DFT-HSE06 run on orthorhombic YCuAl2 in #63 finished: density of states within about 0.2 eV of the Fermi level = 0.297 states/eV per atom
DFT-PBEsol run on trigonal Hg5MgS4Te2 in #156 finished: bulk modulus = 51 GPa
DFT-r2SCAN run on monoclinic Mg2TiO4 (dimagnesium titanate) in #12 finished: lowest optical phonon at the zone centre (negative if imaginary) = -180.8 cm⁻¹, mean electronic relative permittivity = 3.854, long-wavelength refractive index (mean over directions) = 1.963 [observed: Mg2TiO4 (cubic, Fd-3m): refractive index 1.959 (at 589 nm)]
DFT-HSE06 run on tetragonal Sc3TiIn4 in #139, using the LuSc3In4 cell parameters finished: density of states within about 0.2 eV of the Fermi level = 0.330 states/eV per atom, spin polarisation near the Fermi level = 47.52 %, largest spin moment on one atom = 1.619 μB
DFT-r2SCAN run on orthorhombic Ca2PdCuN2 in #47 finished: density of states within about 0.2 eV of the Fermi level = 0.360 states/eV per atom, Drude plasma energy (mean over directions) = 3.402 eV, resistivity times mean free path, ρλ (mean over directions) = 21.89 10⁻¹⁶ Ω m²
DFT-r2SCAN run on orthorhombic ordered Ga0.2Sc0.8N in #44 finished: volume = 14 Å³/atom
PET-MAD-S 1.6 (machine-learned potential) run on monoclinic Al2P in #12 (remark: doubtful: it relaxed to a cell whose proportions differ from the given one's by over 8%) finished: volume = 17 Å³/atom
DFT-PBEsol run on orthorhombic NbWIr2 in #47 (remark: without LO-TO splitting) finished: highest zone-center phonon = 245 cm-1
r2SCAN+D3(BJ) run on trigonal Hf2TaSe4Te2 in #156, [1-100] axis strained uniaxially by -1% finished: mean transverse strain = 0.207 %
PET-OMat-S (machine-learned potential) run on Hf3Pd in P4/mmm finished: lowest optical phonon at the zone centre (negative if imaginary) = 88.04 cm⁻¹
DFT-HSE06 run on tetragonal HfRuIr6 in #123 finished: volume = 15 Å³/atom
DFT-HSE06 run on Cu3Au-type NbIr3, [111] axis strained uniaxially by +1% finished: lowest optical phonon at the zone centre (negative if imaginary) = 139.3 cm⁻¹
rVV10 run on monoclinic ZrMoS4 in #6, (001) in-plane biaxial strain of -1.5% finished: computed band gap = 0.0 eV
MS2 run on tetragonal Ti3Si in #139, using the Ti3Ge cell parameters finished: density of states within about 0.2 eV of the Fermi level = 0.852 states/eV per atom, mean Fermi velocity = 2.712 10⁵ m/s
DFT-r2SCAN run on tetragonal ordered BeS0.5Te0.5 in #122, (001) in-plane biaxial strain of +1.2% finished: static dielectric constant = 8
DFT-PBEsol run on orthorhombic Ta2O5 (ditantalum pentoxide) in #65, P2/m starting geometry finished: volume = 14 Å³/atom [observed: Ta2O5 (Pmmm): volume 12.73 Å³/atom (diffraction)]
DFT-r2SCAN run on monoclinic MgSeS in #8 finished: density = 3.312 g/cm³, mean distance to the nearest neighbour = 2.365 Å, mean distance from Se to its nearest neighbour = 2.240 Å, mean distance from S to its nearest neighbour = 2.240 Å
DFT-PBEsol run on tetragonal Fr2NbSeCl5 in #107 finished: bulk modulus = 11 GPa
revTPSS run on orthorhombic Bi2OTe2 in #36 (remark: doubtful) finished: hole mass (harmonic mean over directions) = 0.509 m_e
DFT-HSE06 run on chalcopyrite silver gallium ditelluride, -2.25% uniaxial deformation along [110], cell otherwise fixed finished: computed band gap = 1.3 eV [observed: unstrained AgGaTe2 (I-42d): band gap 1.32 eV]
DFT-PBEsol run on hexagonal V2Pt3Ir3 in #187 finished: density of states within about 0.2 eV of the Fermi level = 0.799 states/eV per atom, shear modulus (Hill average) = 142.7 GPa, Young's modulus (Hill average) = 372.5 GPa, elastic constant C11 = 519.3 GPa, elastic constant C12 = 216.7 GPa, elastic constant C13 = 207.1 GPa
DFT-r2SCAN run on tetragonal ordered AlP0.75As0.25 in #115, [100] axis strained uniaxially by +1.6% finished: computed band gap = 1.7 eV
DFT-PBEsol run on TaNb2N5 in Cmc21 finished: volume = 13 Å³/atom
r2SCAN+SOC run on monoclinic CaLaPt4 in #12 finished: computed band gap = 0.0 eV
HSEsol run on tetragonal Ni2CuGa in #123 finished: lowest optical phonon at the zone centre (negative if imaginary) = 154.4 cm⁻¹
DFT-PBEsol run on Sc4AsSb2Bi in P2/m, -3.6% biaxial strain in the (001) plane, other dimensions held finished: lowest optical phonon at the zone centre (negative if imaginary) = 62.85 cm⁻¹
rev-vdW-DF2 run on monoclinic GeC2O4 in #15 (remark: doubtful: it includes the strain energy of another functional's geometry) finished: formation energy = -1.2 eV/atom
rVV10 run on trigonal Ca2In2S5 in #164, (0001) in-plane biaxial strain of -1.6% finished: volume = 25 Å³/atom
N12 run on tetragonal Pb5Sb2OTe in #123 finished: bulk modulus = 47 GPa
DFT-HSE06 run on cubic MgGa5O8 in #216 finished: formation energy = -1.9 eV/atom
DD-PBE0 run on Mg2SeTe in P4/mmm, +2.25% shear strain between [100] and [001] finished: computed smallest direct gap = 1.547 eV
BEEF-vdW run on rhombohedral Ta2PtGa3 in #166, using the Ta2PtCu3 cell parameters finished: density of states within about 0.2 eV of the Fermi level = 0.345 states/eV per atom